Crystal; Symmetry; System; Functional; Remark; Result; expt.
Ni5Be6(123) slab; Immm, No. 71; spin polarization neglected; r2SCAN; -; surface energy γ 2.42 J m⁻²; -
KSrCaYTe4; R3m; -; r2SCAN+rVV10; -; formation enthalpy -1.74 eV atom⁻¹; -
Fe2Rh3Pd(103) slab; P4/mmm, No. 123; -; r2SCAN; -; E_vac − EF 4.83 eV; -
double perovskite Sr2NiIrO6; P21/c, No. 14; -; r2SCAN+U; -; K0 151 GPa; -
MgGa2Te4; I-4, No. 82; -; r2SCAN; -; K0 30 GPa; -
BaGa2Se3S; Ama2, No. 40; -; r2SCAN; -; atomic volume 28.6 A^3/atom; -
Ba2CuTaNb2O10(001) slab; P4/mmm, No. 123; -; r2SCAN; -; "E_ads(H2O) on a metal or metalloid ion -0.94 eV; E_ads(NH3) on a metal or metalloid ion -1.29 eV; adsorption energy difference (H2O minus NH3) at a metal or metalloid cation site 0.35 eV"; -
RbBa3TaO6; R-3c, No. 167; -; r2SCAN, quasi-harmonic to first order; -; "direction-averaged linear expansion coefficient αL(300 K) computed with the r2SCAN functional 14.3 ppm/°C; average linear thermal expansion coefficient from 300 to 1000 K calculated with r2SCAN 15.1 ppm/°C; mode-averaged Grüneisen parameter at 300 K calculated with the r²SCAN functional 1.51; isochoric temperature derivative of pressure at 300 K from r2SCAN 3.01 MPa/K"; -
CaMg6Cu6; Immm, No. 71; -; r2SCAN; -; atomic volume 16.7 A^3/atom; -
SrBi7Cu7RuO8Se8; Pm; -; r2SCAN; -; formation enthalpy -0.82 eV atom⁻¹; -
TiSi5O12; P2, No. 3; -; r2SCAN; -; "shear modulus of elasticity 34 GPa; Young's modulus E 75 GPa"; -
Mn2Os3Si; Immm; (011) surface; r2SCAN; -; E_vac − EF 4.37 eV; -
SrGa2Te4; Cccm, No. 66; -; r2SCAN+rVV10; -; computed VBM–CBM gap 0.67 eV; SrGa2Te4 (I4/mcm): band gap 0.93 eV (powder, 295 K, diffuse reflectance)
K5Tl3O; Immm; (011) surface; r2SCAN+rVV10; -; ionization potential 2.32 eV; -
Hg3Sb2O2F12; R-3m, No. 166; -; HSE06; -; "computed minimum direct band gap 2.55 eV; computed band gap with SOC 2.53 eV"; -
CaNi6InN2; Fm-3m, No. 225; neutral N monovacancy; r2SCAN; -; vacancy-induced change in total magnetic moment 0.00 μB; -
La2(CN2)3; R-3c, No. 167; -; HSE06; -; "computed minimum direct band gap 5.00 eV; computed band gap with SOC 4.94 eV; crystallographic density Dx 3.11 g/cm³; formation energy with respect to competing phases 21 meV/atom"; -
MnFeOs3; Cmcm, No. 63; -; r2SCAN; -; "maximum local magnetic moment 2.88 μB; magnetisation μ0M 0.00 T; spin polarization ratio at the Fermi energy (absolute value) 0.00 %; energy of the lowest non-ferromagnetic order relative to the ferromagnetic state -195 meV per magnetic atom"; -
rubidium aluminium tungstate (RbAlW2O8); P-3m1, No. 164; -; r2SCAN; -; "crystallographic density Dx 5.01 g/cm³; formation energy with respect to competing phases 14 meV/atom"; -
Lu8InAl7O24; P-1, No. 2; -; r2SCAN; -; net magnetic moment μ 0.00 μB/atom; -
KSbF6; P42/mcm; (110) surface; r2SCAN; -; surface energy γ 0.17 J m⁻²; -
Cd14TiTe16(001) slab; P-421m, No. 113; -; r2SCAN+rVV10; may be polar; surface energy γ 1.00 J m⁻²; -
ScTaFe4; P-6m2; (21-30) surface; r2SCAN; -; surface energy γ 2.59 J m⁻²; -
CsBa2Ir2Si7; Cmcm, No. 63; -; PBEsol; -; atomic volume 21.6 A^3/atom; -
Co15AuGa16; Fm-3m; -; r2SCAN; -; "crystallographic density Dx 9.49 g/cm³; formation energy with respect to competing phases 31 meV/atom; cohesive energy of the solid 3.90 eV atom⁻¹; DOS at EF 0.23 per eV per atom"; -
CrVN2; P63/mmc, No. 194; -; r2SCAN; -; "maximum local magnetic moment 2.10 μB; magnetisation μ0M 0.00 T; spin polarization ratio at the Fermi energy (absolute value) 0.00 %; energy of the lowest non-ferromagnetic order relative to the ferromagnetic state -321 meV per magnetic atom"; -
K2Sn2O3; I213; -; evGW0; -; computed VBM–CBM gap 2.75 eV; -
Ca2SnS4(101) slab; Pbam, No. 55; -; r2SCAN+rVV10; -; surface energy γ 0.68 J m⁻²; -
LiCu7Mo3O16(ClO4); P1, No. 1; -; HSE06; the magnetic order is undecided; net magnetic moment μ 0.03 μB/atom; -
TaMoN; P4/nmm, No. 129; neutral N monovacancy; r2SCAN; -; vacancy-induced change in total magnetic moment 0.00 μB; -
KInSe; Cmcm, No. 63; neutral Se monovacancy, Se-rich conditions; r2SCAN+rVV10; -; formation energy E_f 3.11 eV; -
Y2ReIr3; R-3m, No. 166; -; r2SCAN; -; formation enthalpy -0.74 eV atom⁻¹; -